At the PBE level, La4MgOS6 (P63mc) (+3% uniaxial strain along [0001], other dimensions held) shows a mean distance to the nearest neighbour of 2.574 Å, a shortest distance from S to its first shell of neighbours of 2.575 Å and a longest distance from S to its first shell of neighbours of 3.045 Å.
According to LDA, ScAl2B5P8 (Cm) (remark: doubtful: it includes the strain energy of another functional's geometry) has a formation energy of -0.21 eV per atom.
According to PBEsol, HfSi3C2Ge2 (Cm) has a mean distance from the Hf site to its first shell of neighbours of 2.375 Å.
At the WC level, Ru2CoCu (Pmm2) shows a density of states within about 0.2 eV of the Fermi level of 1.197 states/eV per atom, a mean Fermi velocity of 2.512 10⁵ m/s, a spin polarisation near the Fermi level of -22.17 % and a largest spin moment on one atom of 1.289 μB.
At the PBEsol level, ZrHfMoSi6 (P2) shows a mean distance from the Hf site to its 10 nearest neighbours of 2.743 Å.
At the TPSS level, CrN (P-6m2) ((11-20) in-plane biaxial strain of -2.4%) shows a density of states within about 0.2 eV of the Fermi level of 0.723 states/eV per atom and a mean Fermi velocity of 3.342 10⁵ m/s.
As measured, unstrained BaTiO3 (R3m) has a volume of 12.85 Å³/atom (diffraction). At the PBE level, BaTiO3 (Pm) ((001) in-plane biaxial strain of +1.5%) shows a volume of 13.4 Å³ per atom.
At the HSE06 level, ordered In0.25Ga0.75Te0.25Se0.75 (P3m1) (+3% equibiaxial strain in (0001), other strain components zero) (remark: doubtful: the step to a band edge, which was taken from another method's bands, may not hold here) shows a calculated band gap of 0.47 eV.
According to LDA, ordered YGa0.5Al0.5N2 (Imma) (ordered Imma structure with 46% unlike-atom pairs) (remark: doubtful: it includes the strain energy of another functional's geometry) has an energy relative to the P2/m order of 8.134 meV/atom.
According to PBE, MnFe2Co (Pmmm) (-2.25% uniaxial deformation along [100]) has a longest distance from Mn to its first shell of neighbours of 2.452 Å and a mean transverse strain of 0.828 %.
According to PBE, SrYCo4C4 (F222) ((001) in-plane biaxial strain of -3%) has a density of states within about 0.2 eV of the Fermi level of 0.710 states/eV per atom.
At the r²SCAN level, Fe4Co3Ni (I4/mmm) shows a volume of 11.5 Å³ per atom.
At the r²SCAN level, YScAlN3 (P3m1) (+2.4% strain along [1-100], no Poisson relaxation) shows a calculated smallest direct gap of 1.921 eV.
At the PET-MAD-S 1.6 (machine-learned potential) level, NbZn (P4/mmm) shows a lowest optical phonon at the zone centre (negative if imaginary) of 168.7 cm⁻¹.
According to GFN1-xTB (tight binding), SnSi4C5 (Cm) (+1% uniaxial strain along [010]) (remark: doubtful) has an electron effective mass of 0.42 electron masses.
At the PBEsol level, SrPbTi2O6 (I4mm) (-1.5% uniaxial deformation along [001]) shows a lattice constant a of 5.522 Å, a lattice constant c of 7.865 Å, a density of 6.737 g/cm³, a mean distance to the nearest neighbour of 2.043 Å, a shortest distance from Ti to its first shell of neighbours of 1.835 Å and a mean transverse strain of 0.336 %.